Computed values

orthorhombic RuCuLaGe2 (space group No. 22) was studied in r²SCAN, where its bulk elastic modulus equals 107 GPa.
Ta3AgAu (space group I4mm) was studied in EAM (force field) (remark: doubtful: it relaxed to a cell whose proportions differ from the given one's by over 8%), where its bulk elastic modulus equals 147 GPa.
Within GGA-PBEsol, rhombohedral Sn2Ge3SeTe4 (space group No. 160) is found to have a bulk elastic modulus of 43 GPa.
irarsite (IrAsS) (space group No. 198) was studied in HSE, where its bulk elastic modulus equals 192 GPa.
Within GGA-PBEsol, orthorhombic Mo3Ta (space group No. 71) is found to have a bulk elastic modulus of 264 GPa.
Within SevenNet-0 (machine-learned potential), monoclinic CoCuS2 (space group No. 11) is found to have a bulk elastic modulus of 99 GPa.
Within GGA-PBEsol, rhombohedral K2O6IBr (space group No. 160) is found to have a bulk elastic modulus of 22 GPa.
Within EAM (force field), monoclinic Ag6Pt5 (space group No. 12) is found to have a bulk elastic modulus of 171 GPa.
Mn5BeTe6 (space group Cm) was studied in r²SCAN (remark: not the ground state), where its bulk elastic modulus equals 44 GPa.
LaUAs2 (space group P4/mmm) was studied in GGA-PBEsol, where its bulk elastic modulus equals 83 GPa.
Within GGA-PBEsol, hexagonal CuKTe (space group No. 187) is found to have a bulk elastic modulus of 33 GPa.
Within r²SCAN, cubic AgAuYMg (space group No. 216) is found to have a bulk elastic modulus of 82 GPa.
orthorhombic Sc3Ca4Li (space group No. 65) was studied in r²SCAN, where its bulk elastic modulus equals 25 GPa.
monoclinic ordered Hf0.625Zr0.375N (space group No. 10) was studied in SevenNet-l3i5 (machine-learned potential), where its bulk elastic modulus equals 255 GPa.
hexagonal ZnAg4Ba (space group No. 187) was studied in r²SCAN, where its bulk elastic modulus equals 63 GPa.
Within EAM (force field), monoclinic Ni6PtFe2 (space group No. 12) is found to have a bulk elastic modulus of 179 GPa.
V2IrC (space group P63/mmc) was studied in PET-OMat-S (machine-learned potential), where its bulk elastic modulus equals 263 GPa.
Within PET-OMat-S+D3(BJ) (machine-learned potential), trigonal Zn2HgS3 (space group No. 156) is found to have a bulk elastic modulus of 68 GPa.
BaAuGa2 (space group Cmcm) was studied in PET-MAD-S 1.6 (machine-learned potential), where its bulk elastic modulus equals 54 GPa.
Within r²SCAN, Mn3Al2B2 (space group Cmmm) (remark: doubtful) is found to have a bulk elastic modulus of 116 GPa.
Within r²SCAN, cubic Pt12Cr3Mn (space group No. 229) is found to have a bulk elastic modulus of 236 GPa.
orthorhombic Al4GaLa2Si (space group No. 38) was studied in PET-MAD-S 1.6 (machine-learned potential), where its bulk elastic modulus equals 58 GPa.
orthorhombic AlAu2Ag6 (space group No. 71) was studied in EAM (force field), where its bulk elastic modulus equals 115 GPa.
Within MACE-MPA-0 (machine-learned potential), monoclinic Y2CaSr3O6 (space group No. 8) is found to have a bulk elastic modulus of 74 GPa.
Within HSE, Cu3Sc2InO6 (space group C2/m) is found to have a bulk elastic modulus of 143 GPa.
Within PET-OMAD-S (machine-learned potential), monoclinic Mo2V (space group No. 11) is found to have a bulk elastic modulus of 232 GPa.
orthorhombic Al3Cu2NiZrSc2 (space group No. 38) was studied in PET-OMat-S (machine-learned potential), where its bulk elastic modulus equals 104 GPa.
Within r²SCAN, monoclinic BeMnTe2 (space group No. 8) (remark: not the ground state) is found to have a bulk elastic modulus of 49 GPa.
Au2In2Bi (space group Cmc21) was studied in GGA-PBEsol, where its bulk elastic modulus equals 69 GPa.
rhombohedral Co9NbTa2 (space group No. 166) was studied in MACE-MPA-0 (machine-learned potential), where its bulk elastic modulus equals 241 GPa.
tetragonal Ga2AgLiS4 (space group No. 82) was studied in PET-OMAD-S+D3(BJ) (machine-learned potential), where its bulk elastic modulus equals 61 GPa.
Measurements on KN3 (I4/mcm) find a bulk modulus of 18.6 GPa (powder, X-ray equation of state). Within GGA-PBEsol, rhombohedral potassium azide (KN3) (space group No. 166) is found to have a bulk elastic modulus of 19 GPa.